Calculated properties

Q: What does DFT (r2SCAN) give for MgHg2Te3 (P3m1)?
A: The volume is 34.9 Å³ per atom.

Task: estimate the CAM-B3LYP result for K2PtTe2 (Immm).
Answer: theoretical band gap 4.18 eV

Task: estimate the DFT (r2SCAN) result for BaCaAs2 (P-6m2, hexagonal).
Answer: lowest optical phonon at the zone centre (negative if imaginary) 98.81 cm⁻¹

Task: estimate the r²SCAN+rVV10 result for aluminum arsenide (AlAs) (P4/nmm, tetragonal) (remark: without LO-TO splitting).
Answer: top optical phonon 394 cm⁻¹
Experiment gives AlAs (zinc blende, F-43m) a highest zone-centre phonon of 363 cm⁻¹ (Raman).

Q: What does r²SCAN50 give for NaCaP (F-43m, cubic)?
A: The theoretical band gap is 4.70 eV.

Q: What does rVV10 give for Sn3SeS5 (P3m1)?
A: The lowest optical phonon at the zone centre (negative if imaginary) is 23.33 cm⁻¹.

Q: What does HSE12s give for SnPbGe2CSi3 (Pm) (remark: doubtful)?
A: The density of states within about 0.4 eV of the Fermi level is 0.219 states/eV per atom.

Task: estimate the DFT (r2SCAN) result for NaSr2AcTeSe3 (Pm) (remark: doubtful).
Answer: hole mass (harmonic mean over directions) 0.713 m_e

Task: estimate the r²SCAN+SOC result for Nb2Ta2CN3 (P3m1, trigonal).
Answer: energy of formation -0.98 eV per atom

Q: What does MACE-MPA-0 (machine-learned potential) give for Y2PdGa (Amm2, orthorhombic) (remark: without LO-TO splitting)?
A: The top optical phonon is 163 cm⁻¹.

Task: estimate the Stillinger-Weber (force field) result for Cd4Hg2STe5 (P3m1, trigonal) (+2% (0001) biaxial strain, out-of-plane dimension fixed).
Answer: lowest optical phonon at the zone centre (negative if imaginary) 23.21 cm⁻¹

Task: estimate the DFT (PBEsol) result for CaLaAgCu (F-43m, cubic).
Answer: resistivity at 300 K 27.3 μΩ cm